Computed values

crystal; symmetry; case; method; remark; result; lab value
Al3GaO6; R-3; -; r2SCAN meta-GGA; doubtful: it includes the strain energy of another functional's geometry; formation energy per atom -3.0 eV/atom; -
InGaAs2; P3m1; -1.5% biaxial strain in the (11-20) plane; GFN1-xTB (tight binding); -; cell volume per atom 25 Å³ per atom; -
Sr2ZrNbO6; P4/mmm; -; optB88-vdW; doubtful: it includes the strain energy of another functional's geometry; formation energy per atom -3.4 eV/atom; -
Pd2GeBi; Cm; -0.5% uniaxial strain along [100]; DFT (PBE); -; "mean density of states in a window of roughly ±0.2 eV centred on E_F 0.353 states/eV per atom; strain energy per atom 0.105 meV atom⁻¹; applied uniaxial stress (σ > 0 for tension) -0.288 GPa"; -
SrPbRu2O6; I-42m; +1% biaxial strain in the (001) plane; MACE-MPA-0 (machine-learned potential); -; cell volume per atom 13 Å³ per atom; -
Al2AsSb; C222; -; PET-OMat-S (machine-learned potential); without LO-TO splitting; ω_max(Γ) 354 cm-1; -
Fe2CoPt; Pmm2; +1.6% biaxial strain in the (001) plane, other dimensions held; DFT (PBE); -; "mean density of states in a window of roughly ±0.4 eV centred on E_F 0.698 states/eV per atom; spin polarization around the Fermi energy -55.72 %; highest spin magnetic moment among all atomic sites 2.936 μB"; -
cubic SrSnO3; -; at 4 GPa; PBE0; -; theoretical energy gap 3.7 eV; SrSnO3 (Pnma) at ambient pressure: band gap = 4.1 eV
2H-YCuO2; P6_3/mmc; at 6 GPa; DFT-LDA; -; electron band mass 0.70 m₀; -
Lu2CrAl3; P6_3/mmc; -; DFT (PBE); -; "a-axis lattice constant 5.511 Å; c 8.734 Å"; -
Sn2HgSeTe2; P-3m1; -; DFT (PBE); -; formation energy per atom -0.2 eV/atom; -
Y4InN5; R-3m; -; PET-OMat-S (machine-learned potential); -; "Hill shear modulus 96.65 GPa; modulus of elasticity (Hill average) 239.8 GPa; c11 302.3 GPa; c12 90.80 GPa; c13 76.17 GPa; c33 297.2 GPa"; -
CoNiCu2; Imm2; +1.5% uniaxial strain along [001]; DFT-LDA; -; "mean density of states in a window of roughly ±0.2 eV centred on E_F 1.116 states/eV per atom; Fermi velocity averaged over the Fermi surface 2.457 10⁵ m/s; spin polarization around the Fermi energy -69.56 %; highest spin magnetic moment among all atomic sites 1.630 μB"; -
Sr2Tl2NP; Pmmm; at 0.5 GPa; DFT (PBE); -; mean density of states in a window of roughly ±0.2 eV centred on E_F 0.465 states/eV per atom; -
HfZr; P-6m2; -3% biaxial strain in the (0001) plane; PET-OMAD-S (machine-learned potential); -; cell volume per atom 21 Å³ per atom; -
Rb4PtPdC4; P-3m1; +1.5% biaxial strain in the (0001) plane; PET-MAD-S 1.6 (machine-learned potential); -; lowest Γ-point phonon frequency excluding acoustic modes (imaginary reported as negative) 36.06 cm-1; -
Mo2S3Se; P2_1/m; +1% uniaxial strain along [010]; PBE0@PBE; -; theoretical energy gap 1.8 eV; Mo2S3Se (alloy, P63/mmc): optical gap = 1.79 eV (1 layer, photoluminescence)
NaNbO3; Amm2; -; PBE0@PBE; -; theoretical min. direct gap 5.606 eV; NaNbO3 (Pbcm): smallest direct gap = 4.45 eV (295 K, spectroscopic ellipsometry)
AgSn2As2; R-3m; -; DFT-LDA; -; lowest Γ-point phonon frequency excluding acoustic modes (imaginary reported as negative) 60.76 cm-1; -
Ga3Al3N4As2; Cm; -; PET-OMat-S (machine-learned potential); -; cell volume per atom 15 Å³ per atom; -
cubic GaP; -; +1% biaxial strain in the (110) plane; PW91; -; "m_h* (harmonic average over directions) 0.183 m₀; strain energy per atom 2.170 meV atom⁻¹; mean in-plane normal stress in the tension-positive convention 1.682 GPa"; unstrained GaP (sphalerite, F-43m): hole mass = 0.67 m_e
SnGeN2; I-42d; -; r2SCAN meta-GGA; -; cell volume per atom 15 Å³ per atom; -
Sc3AlN4; Pmmm; -; DFT (PBEsol); -; "theoretical density 4.302 g/cm³; mean nearest-neighbour (NN) spacing 2.156 Å; a-axis lattice constant 3.089 Å; cell length b 4.417 Å; c 6.165 Å; mean bond length between the Al site and its 6 nearest neighbours 2.148 Å"; -
Ga2AlN3; P3m1; +4.5% biaxial strain in the (0001) plane; DFT (PBEsol); without LO-TO splitting; ω_max(Γ) 718 cm-1; -
spinel CoRh2O4; -; at 2 GPa; PET-OMat-S+D3(BJ) (machine-learned potential); -; cell volume per atom 11 Å³ per atom; -
Sn2GeSe6; P-31m; -1.2% biaxial strain in the (0001) plane; MACE-MPA-0+D3(BJ) (machine-learned potential); -; "strain energy per atom 2.648 meV atom⁻¹; mean in-plane normal stress in the tension-positive convention -1.485 GPa"; -
InRu; Pm-3m; -; DFT (PBEsol); -; "mean density of states in a window of roughly ±0.2 eV centred on E_F 1.113 states/eV per atom; Fermi velocity averaged over the Fermi surface 3.775 10⁵ m/s; Hill shear modulus 80.57 GPa; modulus of elasticity (Hill average) 211.1 GPa; c11 248.7 GPa; c12 153.1 GPa"; -
SrCo2Ge2O8; P1; -; r2SCAN meta-GGA; -; highest spin magnetic moment among all atomic sites 3.000 μB; -
NaMnInF6; P321; -; PBE+U; -; highest spin magnetic moment among all atomic sites 4.690 μB; -
Sr2HfZrO6; I4/m; -; DFT (PBE); doubtful; m_h* (harmonic average over directions) 2.362 m₀; -
SnGeSi10; Cm; -1% biaxial strain in the (100) plane; DFT (PBEsol); -; m_h* (harmonic average over directions) 0.201 m₀; -
Pb2SnSeTe2; P-3m1; -; DFT (PBEsol); -; theoretical energy gap 0.3 eV; -